NbSiP (P4/nmm, No. 129), [001]–[110] shear strain: +3% by HSE06 (remark: without LO-TO splitting) => highest-frequency Γ mode without LO–TO splitting 474 cm^-1
Ag₃Ti (P6₃/mmc, No. 194), +2% biaxial strain parallel to (0001), zero out-of-plane strain by PBEsol+DMFT => largest screened d-shell local moment in the paramagnetic phase 0.937 Bohr magnetons, largest instantaneous d-shell moment m_inst 1.880 Bohr magnetons, mass enhancement factor 1.722
Al₃Ga₃Ag₂ (R32, No. 155) by PBEsol => average DOS within approximately ±0.2 eV of the Fermi level 0.338 states/eV per atom
SnCuAg (Amm2, No. 38) by PET-OMat-S (machine-learned potential) (remark: without LO-TO splitting) => highest-frequency Γ mode without LO–TO splitting 166 cm^-1
Pb₂CdS₃ (Immm, No. 71), +0.8% biaxial strain parallel to (001) by PBEsol => mean atomic volume 23.9 Å3/atom
La2CuGe (Fm-3m) by HISS+SOC => average DOS within approximately ±0.2 eV of the Fermi level 0.665 states/eV per atom, average Fermi velocity 3.131 10⁵ m/s
Mg2ZnCdIn2 (P-4m2) by PBEsol (remark: doubtful: the cell and its end members may not have kept one structure) => enthalpy of mixing ΔH_mix from the F-43m end members MgZnIn and MgCdIn -1.290 meV per atom
SrZnO₂ (strontium zinc oxide) (P4/mmm, No. 123) by PBEsol (remark: without LO-TO splitting) => highest-frequency Γ mode without LO–TO splitting 483 cm^-1
PbTa2O6 (P4/mmm) by r2SCAN (remark: doubtful) => mh* (harmonic average over directions) 1.017 m₀
Sn₂As₂STe₄ (P-3m1, No. 164) by LDA => Voigt–Reuss–Hill shear modulus 30.75 GPa, Young's modulus E in the Hill approximation 76.06 GPa, C11 100.4 GPa, C12 26.63 GPa, C13 33.66 GPa
Al7P4Sb2As (P1) by BEEF-vdW => mean atomic volume 23.6 Å3/atom
Cs₂H₂S (C2/c, No. 15) by WC => formation energy from the elements -0.66 eV atom⁻¹
Pd₇Ti (I4/mmm, No. 139) by PET-OMAD-S (machine-learned potential) => wavenumber of the lowest-lying optical phonon at the Brillouin zone centre (negative if imaginary) 107.1 cm^-1
Zn₂Cu₃V (P4/mmm, No. 123) by MACE-MPA-0 (machine-learned potential) => mean atomic volume 12.8 Å3/atom
W₂InYO₈ (P-3m1, No. 164) by HSE06 => calculated energy band gap 5.21 eV
Au₅AgPt₂ (I4/mmm, No. 139) by HSE12 => average DOS within approximately ±0.4 eV of the Fermi level 0.253 states/eV per atom, maximum zone-centre phonon frequency ω_max of the modelled cell 169.1 cm^-1, enthalpy of mixing ΔH_mix from the Pm-3m end members PtAg₃ and PtAu₃ -18.51 meV per atom
Cu2Zn3O5 (R3m) by PBEsol+DMFT => largest screened d-shell local moment in the paramagnetic phase 0.945 Bohr magnetons, largest instantaneous d-shell moment m_inst 0.976 Bohr magnetons
KSnF3 (P21/m) by HSE06 => calculated energy band gap 4.47 eV
HgLi₄N₂ (R-3m, No. 166) by r2SCAN => theoretical density 5.545 g/cm^3, average nearest-neighbor distance ⟨dNN⟩ 2.041 Å, cell length a 3.594 Å, c-axis length 20.59 Å, average of the 2 shortest interatomic distances from the Hg site 2.093 Å
AlGaAgRu (F-43m, No. 216) by OFR2 => average DOS within approximately ±0.2 eV of the Fermi level 0.481 states/eV per atom, average Fermi velocity 6.249 10⁵ m/s
KCN (potassium cyanide) (Pmmn, No. 59) by revPBE0 => calculated energy band gap 7.92 eV
YRb₃Cl₆ (R-3, No. 148) by r²SCAN+rVV10 => formation energy from the elements -2.50 eV atom⁻¹
Mo₆NbW (Amm2, No. 38) by SOGGA => mean atomic volume 15.5 Å3/atom
KSbS2 (C2/c) by HSE06 => calculated energy band gap 2.29 eV [experiment: band gap 1.67 eV (polycrystal, 300 K, database entry flagged as not calculated)]
tetragonal BaPbO3 (I4/mcm), +1% biaxial strain in the (100) plane by PBEsol => strain energy per atom 1.835 meV per atom, mean biaxial stress (tension positive) 1.849 GPa
Sn₂OH₂ (C2/m, No. 12), using the Sn₂OF₂ cell parameters by r²SCAN+rVV10 (remark: without LO-TO splitting) => highest-frequency Γ mode without LO–TO splitting 1315 cm^-1
TaHfSi (P4/nmm, No. 129) by PET-OMAD-S (machine-learned potential) => C11 184.6 GPa, C12 198.4 GPa, C13 91.02 GPa, C33 321.9 GPa, C44 83.40 GPa
NiAs-type aluminum phosphide (P6₃/mmc, No. 194), under 2 GPa pressure by MACE-MPA-0 (machine-learned potential) => mean atomic volume 15.9 Å3/atom
EuFCl (P4/nmm, No. 129) by PBEsol => maximum local spin moment 6.787 Bohr magnetons
Ga₂AuAg₃La₂Mg₂ (C2, No. 5) by TM (remark: doubtful: the cell isn't fully relaxed) => mean atomic volume 21.7 Å3/atom
Ga₃AlTi₂Lu (Fmm2, No. 42) by PET-OMAD-S (machine-learned potential) => Voigt–Reuss–Hill shear modulus 52.01 GPa, Young's modulus E in the Hill approximation 131.5 GPa, maximum zone-centre phonon frequency ω_max of the modelled cell 345.9 cm^-1, enthalpy of mixing ΔH_mix from the I4/mmm end members LuTi₂Ga₄ and LuTi₂Al₄ -4.891 meV per atom, Poisson's ratio from the Hill-averaged bulk and shear moduli 0.264, polycrystalline P-wave velocity 4.775 km s⁻¹
PtMgBaGe₂ (I-4m2, No. 119) by r²SCAN+SOC => mean atomic volume 22.1 Å3/atom